Computed values

r²SCAN run on monoclinic NaTi6O11 in C2/m, #12 finished: volume = 12.0 Å³/atom
r²SCAN run on rhombohedral Sr3V2O8 in R-3, #148 finished: volume = 14.1 Å³/atom; vs lab value: Sr3V2O8 (R-3m): volume 14.10 Å³/atom (diffraction)